Computed values

SnAgLi2 in F-43m by DFT (LDA) -> theoretical band gap 0.00 eV
AlGa2In3N6 in P3m1 by HSE06@PBE -> theoretical lowest direct bandgap 1.251 eV
Cd6S3SeTe2 in P3m1, (11-20) plane strained biaxially by +1% by DFT (LDA) -> cell parameter a 4.277 Å, c 21.15 Å, calculated density 5.535 g/cm^3, average nearest-neighbour interatomic distance 2.569 Å, min. Se–1NN distance 2.600 Å, longest Se–neighbour distance in the first coordination sphere 2.615 Å
NiSb2 in Pnnm, -1.5% biaxial strain in the (010) plane by PET-MAD-S 1.6 (machine-learned potential) -> cell volume per atom 20.8 Å³ per atom [lab value: unstrained NiSb2 (Pnnm): volume 19.00 Å³/atom (diffraction)]
VTiHf3N5 in Imm2, -1% [010] uniaxial strain by DFT-PBE (remark: doubtful) -> cell parameter a 3.137 Å, b 4.380 Å, c 15.64 Å, calculated density 10.88 g/cm^3, average nearest-neighbour interatomic distance 2.188 Å, min. Hf–1NN distance 2.184 Å
Bi2PbSe4, two-dimensional structure by HSE06@PBE -> theoretical band gap 1.34 eV
GaAlB2N4 in Cm, Cm order with 46% unlike pairs by PET-MAD-S 1.6 (machine-learned potential) -> cell volume per atom 8.4 Å³ per atom
ordered Sn0.5Ge0.4Si0.1 in Cm by DFT (LDA) -> aggregate shear-wave velocity VS 2.590 km s⁻¹, ΘD (elastic) 285.5 K
AgSb2Au in Cmmm, at 3 GPa by DFT (LDA) -> DOS within ~0.2 eV of EF 0.382 states/eV per atom, average vF 12.29 10⁵ m/s
simple cubic As by DFT-r2SCAN (remark: doubtful) -> average vF 17.24 10⁵ m/s, G_Hill 47.04 GPa, modulus of elasticity (Hill average) 120.3 GPa, elastic tensor component C11 209.7 GPa, elastic tensor component C12 30.67 GPa, elastic tensor component C44 29.66 GPa [lab value: As (R-3m): Young's modulus 75.8 GPa]
FeAl in Pm-3m, -2% uniaxial strain along [001] by DFT-PBE -> cell volume per atom 11.8 Å³ per atom [lab value: unstrained FeAl (Pm-3m): volume 12.32 Å³/atom (diffraction)]
SiO2 in P6222 by SevenNet-0+D3(BJ) (machine-learned potential) -> ΔHf -2.85 eV atom⁻¹ [lab value: SiO2 (cristobalite): formation enthalpy -909.5 kJ/mol (298 K, marked uncertain)]
TiPtSe4, sheet by PET-OMat-S (machine-learned potential) -> ΔHf -0.69 eV atom⁻¹
ordered Zn0.5Cd0.25Hg0.25Te in Cm by PET-OMat-S (machine-learned potential) -> cell volume per atom 32.9 Å³ per atom
alpha-SnSe in Pnma, +1% uniaxial strain along [100] by rev-vdW-DF2 (remark: doubtful: the k-points may have missed a band edge, or a crossing of bands) -> electron band mass 0.22 m_e
WC-type NbN, at 8 GPa by DFT-PBEsol -> ΔV/V -2.237 %
ZnPdMn2 in P4/mmm, (001) plane strained biaxially by +1% by vdW-DF-C09 -> DOS within ~0.4 eV of EF 0.823 states/eV per atom, maximum atom-resolved spin moment 3.777 Bohr magnetons
orthorhombic PdSi, (001) plane strained biaxially by -1.5% by PET-OMAD-S (machine-learned potential) -> strain energy per atom 4.258 meV per atom, ⟨σ∥⟩ (tension positive) -3.149 GPa
KF in Fm-3m, +2% [001] uniaxial strain, lateral dimensions fixed by PET-OMAD-S+D3(BJ) (machine-learned potential) -> strain energy per atom 1.663 meV per atom, uniaxial normal stress (compression negative) 1.417 GPa
Co2GdKO6 in P4/mmm by DFT-PBEsol -> ΔHf -1.68 eV atom⁻¹
SnNi2Ag in F-43m by MACE-MPA-0 (machine-learned potential) (remark: without LO-TO splitting) -> highest optical phonon frequency at Γ 178 cm^-1
ordered Ge0.5Si0.5O2 in C2, -1.5% [001] uniaxial strain by DFT-PBE -> cell parameter a 5.015 Å, b 9.014 Å, c 8.387 Å, calculated density 2.886 g/cm^3, average nearest-neighbour interatomic distance 1.653 Å, min. O–1NN distance 1.614 Å
calcite-type GaBO3 in R-3c, (0001) plane strained biaxially by +1.2% by DFT-PBEsol -> cell volume per atom 8.7 Å³ per atom [lab value: unstrained GaBO3 (R-3c): volume 8.53 Å³/atom (100 K, diffraction)]
CoIrBi2O6 in P4mm by rev-vdW-DF2 -> total magnetic moment per atom 0.17 μB/atom